PET-OMat-S+D3(BJ) (machine-learned potential) run on WMo4S10 (space group Cm) finished: bulk modulus = 58 GPa
PET-MAD-S 1.6 (machine-learned potential) run on V₃B₂ (space group P4/mbm, no. 127), strained +4.5% in shear between [001] and [100] finished: energy relative to the unstrained cell = 12.07 meV/atom, shear stress = 8.882 GPa
PBE run on CuPtNb₂ (space group P4/mmm, no. 123) finished: density = 11.39 g/cm³, mean distance to the nearest neighbour = 2.704 Å, lattice constant a = 3.444 Å, lattice constant c = 5.463 Å, mean distance from the Nb site to its 14 nearest neighbours = 2.970 Å
LDA run on ZrPtS2Se2, sheet, +1.5% biaxial strain in its plane (remark: doubtful) finished: electron affinity = 5.0 eV
PBE run on Ni₂Co₃TbGe (space group P6₃/mmc, no. 194) finished: volume = 13 Å³ per atom
PBEsol run on OsTl₂Cl₃Br₃ (space group Fmm2, no. 42), (001) in-plane biaxial strain of +3.6% finished: longest distance from Os to its first shell of neighbours = 2.472 Å, strain normal to the (001) plane = -4.414 %
MACE-MPA-0 (machine-learned potential) run on Sn₃MoS₈ (space group R3̄m, no. 166), (112̄0) in-plane biaxial strain of -2.4% finished: energy relative to the unstrained cell = 6.922 meV/atom, mean in-plane stress, positive in tension = -2.098 GPa
PET-OMat-S (machine-learned potential) run on NiTi₂HfSi₄ (space group Pm, no. 6), pressurized to 10 GPa finished: volume = 14 Å³ per atom
LDA run on MgCd2SnO4 (space group Amm2) finished: computed band gap = 0.8 eV
LDA run on Fe₂CO (space group R3̄m, no. 166), NM calculation (remark: doubtful) finished: energy relative to the ferromagnetic start = 164.2 meV per Fe atom
r²SCAN run on isoferroplatinum (Pt₃Fe) (remark: not the ground state) finished: density of states within about 0.2 eV of the Fermi level = 0.732 states/eV per atom, spin polarisation near the Fermi level = -21.52 %, largest spin moment on one atom = 3.486 μB [experiment: ordered moment = 3.3 μB (for Fe)]
LDA run on SnNiAg₂ (space group Fm3̄m, no. 225), pressurized to 3 GPa finished: volume = 16 Å³ per atom
MACE-MPA-0 (machine-learned potential) run on MgPd₂Ti (space group P4/mmm, no. 123) finished: shear modulus (Hill average) = 26.97 GPa, Young's modulus (Hill average) = 73.12 GPa, elastic constant C11 = 94.61 GPa, elastic constant C12 = 71.32 GPa, elastic constant C13 = 83.74 GPa, elastic constant C33 = 107.3 GPa
PBE run on Na2CrO2 (space group Immm) finished: density = 3.109 g/cm³, mean distance to the nearest neighbour = 2.131 Å, lattice constant a = 2.969 Å, lattice constant b = 4.719 Å, lattice constant c = 9.909 Å, mean distance from the Cr site to its 4 nearest neighbours = 1.981 Å
revTPSS run on ZnCdTe₂ (space group P4̄m2, no. 115) finished: mean electron mass = 0.09 electron masses
r²SCAN run on YScIn2N4 (space group R-3m), -4.5% uniaxial strain along [11-20] finished: volume = 13 Å³ per atom
MACE-MPA-0 (machine-learned potential) run on Cd2Hg3S3Se2 (space group R3m) finished: energy of formation = -0.4 eV per atom
vdW-DF-cx run on InScCS (space group P3m1, no. 156) finished: computed band gap = 1.0 eV
PBE+D3(BJ) run on 2H-silver aluminate, (0001)-plane biaxial strain: +1.5%, cell clamped out of plane finished: mean electron mass = 0.46 electron masses
RPBE run on IrCo3 (space group Cmmm) finished: net moment = 1.4 μB per atom
PBEsol run on pirquitasite (silver zinc tin sulfide) (space group I4̄, no. 82) finished: volume = 22 Å³ per atom
rev-vdW-DF2 run on SnZrMg₄O₈ (space group P2/m, no. 10), (001) in-plane biaxial strain of +3% finished: hole mass (harmonic mean over directions) = 1.395 m_e
PBE run on hexagonal close-packed lutetium, ε_[0001] = -0.75%, uniaxial finished: density of states within about 0.2 eV of the Fermi level = 1.702 states/eV per atom, mean Fermi velocity = 3.005 10⁵ m/s, uniaxial stress, positive in tension = -0.714 GPa
LDA run on rock-salt VN (space group Fm-3m) finished: bulk modulus = 361 GPa [experiment: VN (Fm-3m): bulk modulus = 268 GPa (single crystal, film, Voigt-Reuss-Hill average of measured single-crystal elastic constants)]